Calculated properties

Rh<sub>2</sub>USi<sub>2</sub> (Fmmm), biaxial ε<sub>∥</sub> = +0.75%, (110) plane
functional: PBEsol+SOC
net magnetization: 0.00 μB per atom

MnFe3Co3Ni (P4mm)
functional: GGA-PBEsol
net magnetization: 2.17 μB per atom

Al<sub>3</sub>Co<sub>4</sub>Ge (Pmmm)
functional: GGA-PBEsol
net magnetization: 0.17 μB per atom

Mn<sub>8</sub>CaSrAs<sub>4</sub> (P2/m)
functional: HSE12
remark: doubtful: the result may owe much to the strain of another method's geometry
net magnetization: 2.37 μB per atom

Cu<sub>3</sub>Ni<sub>3</sub>Co (I4mm)
functional: GGA-PBEsol
remark: doubtful
net magnetization: 0.44 μB per atom

Ni<sub>5</sub>Fe<sub>2</sub>Mn (Cmmm)
functional: vdW-DF-C09
net magnetization: 1.36 μB per atom

PtNiFe<sub>2</sub>Ge<sub>8</sub> (Immm)
functional: r²SCAN
net magnetization: 0.18 μB per atom

MnAg2 (C2/m), +1.5% biaxial strain in the (010) plane
functional: r²SCAN
net magnetization: 0.00 μB per atom

RuCaSrBaO<sub>6</sub> (F-43m)
functional: r²SCAN
remark: not the ground state
net magnetization: 0.20 μB per atom

Fe2Pt3Pd7 (C2/m)
functional: PBEsol+SOC
net magnetization: 0.74 μB per atom

VHf2Se6 (P-31m)
functional: BEEF-vdW
net magnetization: 0.12 μB per atom

WMn<sub>3</sub>O<sub>6</sub> (R-3)
functional: HSEsol
remark: not the ground state
net magnetization: 1.50 μB per atom

L12 Co<sub>3</sub>Al, (001) plane strained biaxially by +3%, remaining dimensions unchanged
functional: HLE17
net magnetization: 1.10 μB per atom

H4MnO2Cl2 (C2/m), +1.5% uniaxial strain along [001]
functional: HSE
remark: not the ground state
net magnetization: 0.56 μB per atom

BaNi4InO7 (F-43m)
functional: GGA-PBEsol
net magnetization: 0.69 μB per atom

IrCs<sub>4</sub>S<sub>4</sub> (C2/m), +3% uniaxial strain parallel to [100]
functional: r²SCAN
remark: not the ground state
net magnetization: 0.33 μB per atom

TaOsAgO6 (P312), +2% biaxial strain in the (0001) plane
functional: GGA-PBEsol
net magnetization: 0.19 μB per atom

Fe<sub>8</sub>V (I4/mmm), biaxial ε<sub>∥</sub> = +1.5%, (001) plane
functional: r²SCAN
remark: doubtful
net magnetization: 1.93 μB per atom

FeCs<sub>2</sub>BrF<sub>6</sub> (I4/mmm), (101)-layered antiferromagnetic order
functional: mTASK
net magnetization: 0.00 μB per atom

CuCa<sub>2</sub>F<sub>8</sub> (C2/m)
functional: GAM
net magnetization: 0.09 μB per atom

NpH3 (P-3m1), +3.6% biaxial strain in the (0001) plane, other dimensions held
functional: GAM
net magnetization: 0.00 μB per atom

Ga<sub>3</sub>AgFe<sub>2</sub> (P4/mmm), with the lattice vectors of Fe<sub>2</sub>AgAl<sub>3</sub>
functional: GGA-PBEsol
net magnetization: 0.12 μB per atom

FeMnGe (Pmmn), under 4 GPa
functional: rev-vdW-DF2+SOC
net magnetization: 1.61 μB per atom

GdVO4 (P2/c), on the lattice of GdTaO4
functional: HSE12s
net magnetization: 1.17 μB per atom

L12 AlNi<sub>3</sub>, biaxial ε<sub>∥</sub> = +2%, (001) plane
functional: r²SCAN
net magnetization: 0.22 μB per atom
measured: unstrained AlNi3 (L12, Pm-3m): saturation moment per atom = 0.0575 μB

CuCoTi (I4mm), under 7.5 GPa
functional: TPSS
net magnetization: 0.15 μB per atom

Rh<sub>6</sub>MnTa (P4/mmm)
functional: r²SCAN
net magnetization: 0.46 μB per atom

Cr<sub>2</sub>Sr<sub>2</sub>O<sub>5</sub> (Pmmm)
functional: optPBE-vdW
net magnetization: 0.53 μB per atom

AlIrU (P-62m)
functional: GGA-PBEsol
net magnetization: 0.55 μB per atom
measured: saturation moment per atom = 0.32 μB (magnetization)

V<sub>2</sub>NiO<sub>6</sub> (Cmmm)
functional: HSE
net magnetization: 0.22 μB per atom

PdPtFe<sub>6</sub> (Fm-3m), +1.5% [001] uniaxial strain, lateral dimensions fixed
functional: GGA-PBEsol
net magnetization: 2.07 μB per atom

Ni<sub>2</sub>CoSi<sub>2</sub> (I4/mmm), with the lattice vectors of WNi<sub>2</sub>Si<sub>2</sub>
functional: rSCAN
net magnetization: 0.42 μB per atom